Calculated properties

[HSE06 hybrid DFT] rhombohedral CrAgSe2 (space group R3m, rhombohedral): calculated Eg = 1.25 eV [experiment: band gap 0.5 eV (ordered layered phase, single crystal, optical conductivity from reflectivity)]
[r2SCAN meta-GGA] orthorhombic Cd2PdLa (space group Cmcm, orthorhombic): calculated Eg = 0.00 eV
[r2SCAN meta-GGA] CaBiO2Br (space group I4mm): calculated Eg = 2.71 eV
[r2SCAN meta-GGA] hexagonal NiCaAsH2 (space group P63/mmc, hexagonal): calculated Eg = 0.00 eV
[r2SCAN+rVV10] cubic MgRbBO3 (space group P213, cubic): calculated Eg = 5.09 eV
[DD-r2SCANH with spin-orbit coupling] tetragonal CaZnS4C4N4 (space group I-4, tetragonal): calculated Eg = 6.04 eV
[HSE06 hybrid DFT] tetragonal SnInF5 (space group P4, tetragonal): calculated Eg = 4.42 eV
[r2SCAN+rVV10] NaLiZnBr4 (space group Pna21): calculated Eg = 4.41 eV
[HSE06 hybrid DFT] cubic PdTiGe (space group F-43m, cubic): calculated Eg = 0.99 eV
[vdW-DF3-opt2] TiO2(B) (space group C2/m, monoclinic): calculated Eg = 2.77 eV [experiment: band gap 3.0 eV (TiO2 (B), n-type)]
[r2SCAN+rVV10] tetragonal CdHgGeTe4 (space group I-4, tetragonal): calculated Eg = 0.53 eV
[HSE06 hybrid DFT] trigonal In2CuLiO4 (space group P-3m1, trigonal): calculated Eg = 1.79 eV
[HSE06 hybrid DFT] KGeBrCl2 (space group Pna21): calculated Eg = 3.02 eV
[r2SCAN meta-GGA] KTa(PO4)2 (space group C2/c): calculated Eg = 4.07 eV
[HSE06 hybrid DFT] rhombohedral TlSbTe2 (space group R-3m, rhombohedral): calculated Eg = 0.33 eV
[HSE06 hybrid DFT] double perovskite CaBa2TeO6: calculated Eg = 5.36 eV
[r2SCAN+rVV10] RbTlCl (space group Pmma): calculated Eg = 0.00 eV
[HSE06 hybrid DFT] monoclinic AlNCl4 (space group C2/m, monoclinic): calculated Eg = 4.33 eV
[evGW0] trigonal Rb2KH6B (space group P3m1, trigonal): calculated Eg = 6.41 eV
[r2SCAN meta-GGA] Tl4V2O7 (space group P-3m1): calculated Eg = 2.66 eV
[r2SCAN+rVV10] TlNi2S3 (space group P-3m1): calculated Eg = 0.33 eV
[r2SCAN meta-GGA] orthorhombic RuTiH3 (space group Cmcm, orthorhombic): calculated Eg = 0.00 eV
[HSE06 hybrid DFT] FeRuP8 (space group C2): calculated Eg = 1.73 eV
[DD-RSH-CAM with spin-orbit coupling] chalcopyrite GaCuSe2: calculated Eg = 1.80 eV [experiment: band gap 1.7 eV (experimental value quoted from Samanta)]